Calculated properties

r²SCANh predicts that the point defect Ag<sub>Zn</sub> in trigonal ZnMgO<sub>2</sub> (P3m1, no. 156) (1 of 9 replaced) has a theoretical maximum gap around the Fermi energy of 2.083 eV, a theoretical E<sub>gap</sub> (HOMO-LUMO) of 0.000 eV, a net spin magnetization integrated over the cell of 1 μB and a maximum site-projected spin moment of 0.282 μB. When Mg0.5Zn0.5O (alloy) is measured, the band gap is 4.5 eV (film).
SCAN predicts that orthorhombic Ag<sub>7</sub>Ca<sub>2</sub> (Cmcm, no. 63) (remark: doubtful: it includes the strain energy of another functional's geometry) has a formation enthalpy of -0.23 eV atom⁻¹. Measurements on Ag7Ca2 (Cmcm) find a formation enthalpy of -169.2 kJ/mol (Yb2Ag7 type, orthorhombic, solution calorimetry).
DFT (LDA) predicts that rhombohedral InAlN<sub>2</sub> (R-3m, no. 166) has a volume per atom of 10.2 Å3/atom.
DFT (r2SCAN) gives the (001) surface of InAs (Pa-3) (3.8 Å film) a CBM depth below vacuum of 3.57 eV. Experimentally, InAs (phase not stated) has an electron affinity of 4.9 eV (vacuum-cleaved surface).
r²SCAN+rVV10 gives a freestanding sheet of rhombohedral Sb<sub>2</sub>STe<sub>2</sub> (R3m, no. 160) (1 monolayer) (remark: doubtful) a CBM depth below vacuum of 4.90 eV.
DFT (PBE) predicts that the (10-10) surface of TiAl (P-3m1) (10.2 Å film) has a ⟨d<sub>NN</sub>⟩ of 2.754 Å, a film thickness (nucleus to nucleus) of 8.281 Å and a minimum distance between any two atoms of 2.723 Å.
MACE-MPA-0 (machine-learned potential) gives wolframite-type NbInO<sub>4</sub>(001) (film 7.8 angstroms in thickness) a surface energy σ of 1.11 J/m^2.
DFT (PBEsol) gives the neutral point defect In<sub>Sc</sub> in hexagonal InScN<sub>2</sub> (P-6m2, no. 187) (32-site supercell, all Δμ = 0 relative to the elemental phases) an E<sub>f</sub> of 3.90 eV.
DFT (r2SCAN) predicts that a sheet of MoSeTe has an a-axis lattice constant of 3.439 Å, a ⟨d<sub>NN</sub>⟩ of 2.605 Å, a thickness excluding van der Waals radii of 3.450 Å and an average distance from Se to its 3 nearest neighbors of 2.551 Å.
HSE06@PBE predicts that a sheet of CdCl2 (R-3m) (2 layers) has a theoretical smallest valence-to-conduction band gap at the same k-point of 5.094 eV. In the lab, bulk CdCl2 (R-3m) shows a band gap of 6.4 eV (single crystal, near-normal-incidence reflectance).
PET-OMat-S (machine-learned potential) predicts that tetragonal AuAg (P4/mmm, no. 123) has a volume per atom of 17.8 Å3/atom.
PBE+D3(BJ) gives the neutral point defect Li<sub>i</sub> in trigonal HfTe<sub>2</sub> (P-3m1, no. 164) (Te-rich chemical potentials, 27 atoms per supercell, biaxial ε<sub>∥</sub> = +1.2% in (0001)) an E<sub>f</sub> of -1.34 eV.
DFT (PBEsol) predicts that cubic Ni<sub>2</sub>ZnO<sub>4</sub> (Fd-3m, no. 227) has an a-axis lattice constant of 8.152 Å, a density of 6.051 g/cm^3, a ⟨d<sub>NN</sub>⟩ of 1.937 Å and an average distance from Zn to its 4 nearest neighbors of 1.955 Å.
DFT (r2SCAN) gives orthorhombic NbW<sub>2</sub>VO<sub>8</sub> (Pmmm, no. 47) (remark: doubtful) a near-Fermi-level density of states (DOS, window half-width ≈ 0.4 eV) of 0.518 states/eV per atom.
PW91 predicts that WZ GaAs(11-20) (film 10.0 angstroms in thickness) has a CBM depth below vacuum of 4.06 eV. Experiment gives GaAs (F-43m) an electron affinity of 4.07 eV (300 K).
SevenNet-l3i5 (machine-learned potential) predicts that the neutral point defect Li<sub>i</sub> in monoclinic GeSi<sub>2</sub>N<sub>4</sub> (Cc, no. 9) (28-site supercell, all Δμ = 0 relative to the elemental phases) has an E<sub>f</sub> of 2.03 eV.
DFT (PBEsol) gives the neutral point defect Ga<sub>i</sub> in orthorhombic Al<sub>11</sub>Ga (Amm2, no. 38) (gallium-rich, 36 atoms/cell) (remark: doubtful) an E<sub>f</sub> of 2.54 eV.
hybrid DFT (HSE06) predicts that orthorhombic SnMg<sub>2</sub>S<sub>3</sub>(010) (Immm, no. 71) (film 5.5 angstroms in thickness) has a theoretical energy band gap of 2.76 eV.
DFT (PBE) predicts that monoclinic GeSi<sub>3</sub>(100) (C2, no. 5) (film thickness: 13.5 Å, termination: H) has a work function of 4.19 eV.
LAK predicts that monoclinic HgCd<sub>4</sub>MgSeS<sub>5</sub> (Cm, no. 8) has an electron band mass of 0.18 m0.
DFT (PBE) gives rock-salt SrS (Fm-3m, no. 225) a volume per atom of 27.8 Å3/atom. In the lab, SrS (Fm-3m) shows a volume of 27.27 Å³/atom (diffraction).
DFT (LDA) gives monoclinic VNbO<sub>5</sub>(010) (Cm, no. 8) (film 3.7 angstroms in thickness) a CBM depth below vacuum of 4.87 eV.
DFT (PBEsol) predicts that the neutral point defect Cu<sub>i</sub> in tetragonal CuTh<sub>2</sub> (I4/mcm, no. 140) (24-atom simulation cell) has a near-Fermi-level density of states (DOS, window half-width ≈ 0.4 eV) of 1.108 states/eV per atom.
rev-vdW-DF2 gives P substituting for As (next to 2 As, 2 Cr and 4 V) in VCrAs2 (Pmc21) (25% P) (remark: doubtful: the average over energy may be far from the value at the Fermi level itself, and can even change the other way) a near-Fermi-level density of states (DOS, window half-width ≈ 0.4 eV) of 0.810 states/eV per atom.
AM05 predicts that the point defect Si<sub>Ga</sub> in rhombohedral GaInS<sub>3</sub> (R3c, no. 161) (1 of 8 replaced) (remark: doubtful: it includes the strain energy of another functional's geometry) has an energy of substitution of 0.59 eV.
DFT (r2SCAN) predicts that B2 TiCo(110) (film 8.4 angstroms in thickness) (remark: doubtful: it includes the strain energy of another functional's geometry) has a surface energy σ of 2.28 J/m^2.
DFT (PBE) predicts that monoclinic Sn<sub>2</sub>MgO<sub>3</sub>(010) (P2<sub>1</sub>/m, no. 11) (film 6.0 angstroms in thickness) has a surface energy σ of 0.57 J/m^2.
DFT (PBEsol) gives In2Al3As5 (Imm2) an a-axis lattice constant of 4.129 Å, a length of lattice vector b of 20.63 Å and a c-axis lattice parameter of 5.833 Å.
PET-OMAD-S (machine-learned potential) predicts that the neutral point defect v<sub>B</sub> in AlB2-type MoB<sub>2</sub> (boron-rich, 24 atoms/cell) has an E<sub>f</sub> of -0.40 eV.
HSE06@PBE predicts that tetragonal NbNO(110) (I4<sub>1</sub>md, no. 109) (film 4.2 angstroms in thickness) has a theoretical energy band gap of 2.63 eV. In the lab, NbNO (P21/c) shows a band gap of 2.1 eV (film).
PBE+D3(BJ) gives monoclinic Ga<sub>2</sub>Cd<sub>3</sub>GeO<sub>8</sub> (Cm, no. 8) (remark: doubtful: it includes the strain energy of another functional's geometry) a formation enthalpy of -1.41 eV atom⁻¹.
DFT (PBEsol) gives tetragonal ZrTi<sub>3</sub>CrN<sub>5</sub> (I4mm, no. 107) a theoretical energy band gap of 0.00 eV.